Calculated properties

SevenNet-l3i5 (machine-learned potential) predicts that IrGe (space group C2/m) has a shear modulus (Hill average) of 46.85 GPa, a Young's modulus (Hill average) of 130.0 GPa, a Poisson's ratio (Hill average) of 0.388, a longitudinal speed of sound in a polycrystal of 4.344 km/s, a transverse speed of sound in a polycrystal of 1.858 km/s and an elastic Debye temperature of 247.1 K. Experiment gives IrGe (Pnma) a Debye temperature of 160 K (polycrystal, calorimetric, T^3 term of normal-state low-temperature heat capacity).